Calculated properties

Task: estimate the PBEsol+DMFT result for the (100) surface of TaCo2Al5 (I4/mmm) (3.9 Å film).
Answer: largest lasting moment of a d shell in the paramagnet 0.556 μB, largest instantaneous moment of a d shell 1.440 μB and mass enhancement of the quasiparticles 1.572

Q: What does DFT (r2SCAN) give for Al substituting for Cd in AgCd2GaS4 (I-42m) (1 in 8)?
A: The lattice constant a is 5.813 Å, the lattice constant c is 11.03 Å, the mean distance from the doped site to its 4 nearest neighbours is 2.293 Å and the change in volume per atom is -0.545 %.

Task: estimate the vdW-DF2 result for Sc-site Zr in BaSc2Pt2 (I4/mmm, #139) (site fraction 1/10) (remark: doubtful: the average over energy may be far from the value at the Fermi level itself, and can even change the other way).
Answer: density of states within about 0.4 eV of the Fermi level 0.848 states/eV per atom

Task: estimate the LAK result for MgHN(110) surface (Ama2, #40) (thickness t = 5.3 Å).
Answer: electron affinity 2.59 eV

Task: estimate the r2SCAN+rVV10 result for Cr substituting for Ta (site 1 of 2) in 6R-TaS2 (R3m) (1 in 8) (remark: doubtful).
Answer: density of states within about 0.4 eV of the Fermi level 0.385 states/eV per atom and net spin moment of the cell 4.11 μB

Task: estimate the DFT (LDA) result for a neutral S vacancy (site 3 of 4) in TaNb2MoS8 (Pmm2, #25) (24-atom supercell) (remark: doubtful: the average over energy may be far from the value at the Fermi level itself, and can even change the other way).
Answer: density of states within about 0.4 eV of the Fermi level 0.526 states/eV per atom

Task: estimate the r2SCAN+SOC result for Ti substituting for Zr in Zr2Rh2Ag (P4/mbm) (1 in 12).
Answer: density of states within about 0.4 eV of the Fermi level 0.638 states/eV per atom

Q: What does hybrid DFT (HSE06) give for GdPd2Ga2Si (Cmmm, #65)?
A: The bulk modulus is 128 GPa.

Experiment gives Sn3O4 (P21/c) a band gap of 2.46 eV (powder, nanostructure, UV-vis diffuse reflectance).
Task: estimate the HSE03 result for Zr substituting for Sn (6-fold site) in Sn3O4 (P21/c) (16.7% Zr).
Answer: calculated widest gap near the Fermi level 2.403 eV and calculated gap between filled and empty levels 2.403 eV

Q: What does DFT-PBEsol give for a slab cut parallel to the (100) plane of VGeSb (~7 Å thick, indexed on the ordered crystal's axes, outermost V replaced by Ta)?
A: The mean distance to the nearest neighbour is 2.659 Å, the height between the outermost atoms is 5.668 Å and the distance from a replaced site to the nearest atom of the rest of the film is 2.575 Å.

Q: What does PET-OMat-S (machine-learned potential) give for CrMn2Ni (P4/mmm)?
A: The bulk modulus is 70 GPa.

Q: What does LAK give for a neutral Al antisite on the Sc site in ScAl2P3 (P-6m2, #187) (24-atom cell, chemical potentials of the pure elements) (remark: doubtful: it includes the strain energy of another functional's geometry)?
A: The defect formation energy is 3.20 eV.

Q: What does r2SCAN+SOC give for the (10-10) surface of ScAuIn (P63/mmc) (12.4 Å film)?
A: The work function is 3.12 eV.

Task: estimate the DFT (r2SCAN) result for a slab cut parallel to the (010) plane of HCdOF (roughly 11 angstroms thick, using the ordered phase's crystallographic axes).
Answer: ionization energy 7.21 eV

Q: What does DFT (r2SCAN) give for La4Zn4AlIn3 (Pm)?
A: The density of states within about 0.4 eV of the Fermi level is 0.564 states/eV per atom, the shear modulus (Hill average) is 38.20 GPa, the Young's modulus (Hill average) is 93.12 GPa, the energy of mixing from LaZnAl and LaZnIn in the C2/m structure is 4.297 meV/atom, the Poisson's ratio (Hill average) is 0.219 and the longitudinal speed of sound in a polycrystal is 4.005 km/s.

Q: What does hybrid DFT (HSE06) give for As-site S (site 2 of 5) in InAl5As5Sb (Pm, #6) (site fraction 1/20)?
A: The substitution energy is 0.51 eV.

Task: estimate the hybrid DFT (HSE06) result for ZrCrGe(10-10) surface (P-62m, #189) (thickness t = 11.7 Å).
Answer: density of states within about 0.2 eV of the Fermi level 0.354 states/eV per atom, spin polarisation near the Fermi level -15.84 % and largest spin moment on one atom 3.492 μB

Task: estimate the DFT (r2SCAN) result for Ca2Pt2Ge(100) surface (Fdd2, #43) (thickness t = 9.7 Å).
Answer: surface energy 1.22 J/m2

Q: What does vdW-DF-cx give for Cu-site Pd in RuIrCuAl (P4mm, #99) (site fraction 1/8) (remark: doubtful: it includes the strain energy of another functional's geometry)?
A: The substitution energy is -0.65 eV.

Task: estimate the SG4 result for Zr4IrPt(101) surface (P4/mcc, #124) (thickness t = 4.2 Å).
Answer: density of states within about 0.2 eV of the Fermi level 1.262 states/eV per atom

Task: estimate the r2SCAN+D3(BJ) result for the (100) surface of SrO3 (Aea2) (17.6 Å film).
Answer: ionization energy 4.31 eV

Task: estimate the PET-OMat-S (machine-learned potential) result for Nb2CrFe3 (R-3m, #166).
Answer: volume 13.2 Å³/atom

Q: What does r2SCAN-L give for a neutral Ti vacancy in TiCoAl5 (P4/mmm, #123) (28-atom cell, chemical potentials of the pure elements) (remark: doubtful: it includes the strain energy of another functional's geometry)?
A: The defect formation energy is 1.53 eV.

Task: estimate the DFT (r2SCAN) result for a neutral Lu antisite on the Sc site in a sheet of LuScS2Br2 (36-atom supercell) (remark: doubtful).
Answer: ionization energy 7.05 eV

Task: estimate the DFT (LDA) result for a neutral Ga vacancy (4-fold site) in Ga2NAs (R3m, #160) (28-atom supercell) (remark: doubtful).
Answer: density of states within about 0.4 eV of the Fermi level 0.142 states/eV per atom

Q: What does HISS give for the (100) surface of TaSiP (P4/nmm) (5.1 Å film)?
A: The calculated band gap is 0.00 eV.

In experiments on VTc (Pm-3m), a = 3.025 Å (diffraction).
Task: estimate the DFT (r2SCAN) result for B2 VTc.
Answer: lattice constant a 3.006 Å

Experimentally, GeSe2 (P21/c) has a band gap of 2.74 eV (at an unstated temperature).
Task: estimate the GW (G₀W₀@r2SCAN) result for GeSe2 (C2/m).
Answer: calculated widest gap near the Fermi level 2.314 eV and calculated gap between filled and empty levels 2.314 eV

Task: estimate the DD-RSH-CAM result for a neutral P vacancy in BaCo2P2O8 (P-3) (39-atom cell).
Answer: calculated widest gap near the Fermi level 4.473 eV, calculated gap between filled and empty levels 4.473 eV, net spin moment of the cell 23 μB and largest spin moment on one atom 3.152 μB

Task: estimate the PET-MAD-S 1.6 (machine-learned potential) result for neutral F in an interstitial position in TiMoS2Se2 (P3m1, #156) (24-atom cell, chemical potentials of the pure elements) (remark: doubtful: it includes the strain energy of another functional's geometry).
Answer: defect formation energy -2.43 eV

Q: What does hybrid DFT (HSE06) give for a neutral S vacancy (site 1 of 3) in Ge7S3Se4 (Cm, #8) (42-atom cell, chemical potentials of the pure elements) (remark: doubtful: it includes the strain energy of another functional's geometry)?
A: The defect formation energy is 1.92 eV.

Q: What does MACE-MPA-0 (machine-learned potential) give for the neutral Au self-interstitial in AuAg4In7 (Amm2, #38) (24-atom cell, chemical potentials of the pure elements)?
A: The defect formation energy is -0.29 eV.